Computed values

SbO2F (space group C2/c), at 300 K by DFT (r2SCAN) → lattice thermal conductivity (kL) 20 W/(m K), κ_lat without phonon-isotope scattering 20 W/(m K), polycrystalline lattice thermal conductivity (100 nm grain size) 12 W/(m K), lattice thermal diffusivity (D_lat) 8.1 mm²/s, CV 2.51 MJ/(m³ K), Cv-weighted anharmonic phonon linewidth as % of frequency 1.4
rhombohedral Nb7TaLi8O24 (space group R3), absolute temperature 300 K by DFT (r2SCAN) → lattice thermal conductivity (kL) 3.7 W/(m K), κ_lat without phonon-isotope scattering 3.7 W/(m K), polycrystalline lattice thermal conductivity (100 nm grain size) 3.0 W/(m K), lattice thermal diffusivity (D_lat) 1.3 mm²/s, CV 2.97 MJ/(m³ K), Cv-weighted anharmonic phonon linewidth as % of frequency 3.0
4H-lead iodide (space group P6_3mc), absolute temperature 300 K by r2SCAN+rVV10 → lattice contribution to the thermal conductivity parallel to a 0.87 W/(m K), κL along b 0.87 W/(m K), phonon thermal conductivity parallel to c 0.38 W/(m K)
chalcopyrite zinc tin phosphide, absolute temperature 300 K by DFT (r2SCAN) → lattice contribution to the thermal conductivity parallel to a 38 W/(m K), κL along b 38 W/(m K), phonon thermal conductivity parallel to c 39 W/(m K) [measured: thermal conductivity = 4.2 W/(m K) (polycrystal, 300 K, flash thermal diffusivity)]
orthorhombic SrB4S7 (space group Pmn2_1), absolute temperature 600 K by DFT (r2SCAN) → lattice thermal conductivity (kL) 2.3 W/(m K), κ_lat without phonon-isotope scattering 2.4 W/(m K), polycrystalline lattice thermal conductivity (100 nm grain size) 2.0 W/(m K), lattice thermal diffusivity (D_lat) 0.99 mm²/s, CV 2.35 MJ/(m³ K), Cv-weighted anharmonic phonon linewidth as % of frequency 2.5
tetragonal MnOF (space group P4_12_12), absolute temperature 600 K by r2SCAN+U → lattice contribution to the thermal conductivity parallel to a 4.9 W/(m K), κL along b 4.9 W/(m K), phonon thermal conductivity parallel to c 6.7 W/(m K)
tetragonal ytterbium oxybromide (space group P4/nmm), absolute temperature 600 K by r2SCAN+rVV10 → lattice contribution to the thermal conductivity parallel to a 4.1 W/(m K), κL along b 4.1 W/(m K), phonon thermal conductivity parallel to c 0.34 W/(m K)
tetragonal RhFeMgO4 (space group P4_122), absolute temperature 600 K by r2SCAN+U → lattice contribution to the thermal conductivity parallel to a 10 W/(m K), κL along b 10 W/(m K), phonon thermal conductivity parallel to c 11 W/(m K)
orthorhombic Sn2Ca3O7 (space group Cmc2_1), absolute temperature 600 K by DFT (r2SCAN) → lattice thermal conductivity (kL) 2.7 W/(m K), κ_lat without phonon-isotope scattering 2.7 W/(m K), polycrystalline lattice thermal conductivity (100 nm grain size) 2.3 W/(m K), lattice thermal diffusivity (D_lat) 0.91 mm²/s, CV 2.98 MJ/(m³ K), Cv-weighted anharmonic phonon linewidth as % of frequency 4.7
MnTiO4 (space group P21/c), at 600 K by r2SCAN+U → lattice contribution to the thermal conductivity parallel to a 6.4 W/(m K), κL along b 5.8 W/(m K), phonon thermal conductivity parallel to c 7.1 W/(m K)
monoclinic Ag2Y2Te3Se (space group Cm), absolute temperature 300 K by r2SCAN+rVV10 → lattice contribution to the thermal conductivity parallel to a 0.87 W/(m K), κL along b 0.82 W/(m K), phonon thermal conductivity parallel to c 0.78 W/(m K)
monoclinic TiNiY2O6 (space group P2_1/c), absolute temperature 600 K by r2SCAN+U → lattice contribution to the thermal conductivity parallel to a 2.9 W/(m K), κL along b 2.8 W/(m K), phonon thermal conductivity parallel to c 2.8 W/(m K)
gugiaite (BeCa2Si2O7), absolute temperature 600 K by DFT (r2SCAN) → lattice thermal conductivity (kL) 2.3 W/(m K), κ_lat without phonon-isotope scattering 2.3 W/(m K), polycrystalline lattice thermal conductivity (100 nm grain size) 2.1 W/(m K), lattice thermal diffusivity (D_lat) 0.72 mm²/s, CV 3.17 MJ/(m³ K), Cv-weighted anharmonic phonon linewidth as % of frequency 5.5
Mg3In2S6 (space group R3), at 300 K by r2SCAN+rVV10 → lattice contribution to the thermal conductivity parallel to a 3.8 W/(m K), κL along b 3.8 W/(m K), phonon thermal conductivity parallel to c 4.4 W/(m K)
Te2O5 (space group P21), at 300 K by DFT (r2SCAN) → lattice contribution to the thermal conductivity parallel to a 7.0 W/(m K), κL along b 9.2 W/(m K), phonon thermal conductivity parallel to c 3.4 W/(m K)
monoclinic In2Ag2Te3Se (space group C2), absolute temperature 300 K by r2SCAN+rVV10 → lattice contribution to the thermal conductivity parallel to a 1.1 W/(m K), κL along b 1.0 W/(m K), phonon thermal conductivity parallel to c 1.1 W/(m K)
Li2NiW2O8 (space group P-1), at 600 K by r2SCAN+U → lattice thermal conductivity (kL) 2.9 W/(m K), κ_lat without phonon-isotope scattering 3.0 W/(m K), polycrystalline lattice thermal conductivity (100 nm grain size) 2.5 W/(m K), lattice thermal diffusivity (D_lat) 0.81 mm²/s, CV 3.66 MJ/(m³ K), Cv-weighted anharmonic phonon linewidth as % of frequency 4.8
MgHgO2 (space group C2/c), at 600 K by DFT (r2SCAN) → lattice thermal conductivity (kL) 5.6 W/(m K), κ_lat without phonon-isotope scattering 5.6 W/(m K), polycrystalline lattice thermal conductivity (100 nm grain size) 4.5 W/(m K), lattice thermal diffusivity (D_lat) 1.9 mm²/s, CV 3.00 MJ/(m³ K), Cv-weighted anharmonic phonon linewidth as % of frequency 5.7
MgPtF6 (space group R-3), at 600 K by DFT (r2SCAN) → lattice contribution to the thermal conductivity parallel to a 4.3 W/(m K), κL along b 4.3 W/(m K), phonon thermal conductivity parallel to c 5.9 W/(m K)
tetragonal AlGaZnTe4 (space group I-4), absolute temperature 300 K by r2SCAN+rVV10 → lattice thermal conductivity (kL) 6.2 W/(m K), κ_lat without phonon-isotope scattering 6.4 W/(m K), polycrystalline lattice thermal conductivity (100 nm grain size) 3.2 W/(m K), lattice thermal diffusivity (D_lat) 4.8 mm²/s, CV 1.30 MJ/(m³ K), Cv-weighted anharmonic phonon linewidth as % of frequency 0.82
rhombohedral yttrium oxychloride, absolute temperature 600 K by r2SCAN+rVV10 → lattice thermal conductivity (kL) 6.3 W/(m K), κ_lat without phonon-isotope scattering 6.3 W/(m K), polycrystalline lattice thermal conductivity (100 nm grain size) 4.7 W/(m K), lattice thermal diffusivity (D_lat) 3.0 mm²/s, CV 2.07 MJ/(m³ K), Cv-weighted anharmonic phonon linewidth as % of frequency 2.8
cubic Ge3P4 (space group P-43m), absolute temperature 600 K by DFT (r2SCAN) → lattice thermal conductivity (kL) 12 W/(m K), κ_lat without phonon-isotope scattering 13 W/(m K), polycrystalline lattice thermal conductivity (100 nm grain size) 7.3 W/(m K), lattice thermal diffusivity (D_lat) 6.0 mm²/s, CV 1.97 MJ/(m³ K), Cv-weighted anharmonic phonon linewidth as % of frequency 0.72
swedenborgite Be4NaSbO7, absolute temperature 300 K by DFT (r2SCAN) → lattice thermal conductivity (kL) 18 W/(m K), κ_lat without phonon-isotope scattering 18 W/(m K), polycrystalline lattice thermal conductivity (100 nm grain size) 9.2 W/(m K), lattice thermal diffusivity (D_lat) 6.2 mm²/s, CV 2.90 MJ/(m³ K), Cv-weighted anharmonic phonon linewidth as % of frequency 1.5
K2NiP2 (space group Cmcm), at 300 K by DFT (r2SCAN) → lattice contribution to the thermal conductivity parallel to a 1.4 W/(m K), κL along b 1.1 W/(m K), phonon thermal conductivity parallel to c 2.2 W/(m K)
xilingolite (Bi2Pb3S6), absolute temperature 300 K by r2SCAN+rVV10 → lattice thermal conductivity (kL) 0.91 W/(m K), κ_lat without phonon-isotope scattering 0.91 W/(m K), polycrystalline lattice thermal conductivity (100 nm grain size) 0.85 W/(m K), lattice thermal diffusivity (D_lat) 0.60 mm²/s, CV 1.52 MJ/(m³ K), Cv-weighted anharmonic phonon linewidth as % of frequency 6.8
monoclinic MgCaF4 (space group C2/c), absolute temperature 600 K by DFT (r2SCAN) → lattice thermal conductivity (kL) 2.5 W/(m K), κ_lat without phonon-isotope scattering 2.5 W/(m K), polycrystalline lattice thermal conductivity (100 nm grain size) 2.3 W/(m K), lattice thermal diffusivity (D_lat) 0.77 mm²/s, CV 3.23 MJ/(m³ K), Cv-weighted anharmonic phonon linewidth as % of frequency 7.3
cubic Cr4MgAgSe8 (space group F-43m), absolute temperature 600 K by DFT (r2SCAN) (remark: metallic, and in good metals electrons carry most of the heat; the lattice part leaves out scattering by electrons, so may be too high) → lattice thermal conductivity (kL) 2.6 W/(m K), κ_lat without phonon-isotope scattering 2.6 W/(m K), polycrystalline lattice thermal conductivity (100 nm grain size) 1.7 W/(m K), lattice thermal diffusivity (D_lat) 1.4 mm²/s, CV 1.86 MJ/(m³ K), Cv-weighted anharmonic phonon linewidth as % of frequency 3.1
wolframite-type gallium tantalate, absolute temperature 600 K by DFT (r2SCAN) → lattice thermal conductivity (kL) 4.7 W/(m K), κ_lat without phonon-isotope scattering 4.7 W/(m K), polycrystalline lattice thermal conductivity (100 nm grain size) 3.8 W/(m K), lattice thermal diffusivity (D_lat) 1.3 mm²/s, CV 3.58 MJ/(m³ K), Cv-weighted anharmonic phonon linewidth as % of frequency 4.3
Zn3In2Te6 (space group R3), at 600 K by r2SCAN+rVV10 → lattice thermal conductivity (kL) 1.6 W/(m K), κ_lat without phonon-isotope scattering 1.6 W/(m K), polycrystalline lattice thermal conductivity (100 nm grain size) 1.0 W/(m K), lattice thermal diffusivity (D_lat) 1.2 mm²/s, CV 1.30 MJ/(m³ K), Cv-weighted anharmonic phonon linewidth as % of frequency 3.8
CoGeTeO6 (space group P-31c), at 600 K by r2SCAN+U → lattice thermal conductivity (kL) 6.0 W/(m K), κ_lat without phonon-isotope scattering 6.0 W/(m K), polycrystalline lattice thermal conductivity (100 nm grain size) 4.5 W/(m K), lattice thermal diffusivity (D_lat) 1.7 mm²/s, CV 3.49 MJ/(m³ K), Cv-weighted anharmonic phonon linewidth as % of frequency 2.5
BeAs2 (space group P21/c), at 600 K by DFT (r2SCAN) → lattice contribution to the thermal conductivity parallel to a 14 W/(m K), κL along b 16 W/(m K), phonon thermal conductivity parallel to c 23 W/(m K)
triclinic MoInMg2O6 (space group P1), absolute temperature 600 K by r2SCAN+U → lattice thermal conductivity (kL) 3.3 W/(m K), κ_lat without phonon-isotope scattering 3.3 W/(m K), polycrystalline lattice thermal conductivity (100 nm grain size) 2.7 W/(m K), lattice thermal diffusivity (D_lat) 0.96 mm²/s, CV 3.45 MJ/(m³ K), Cv-weighted anharmonic phonon linewidth as % of frequency 4.5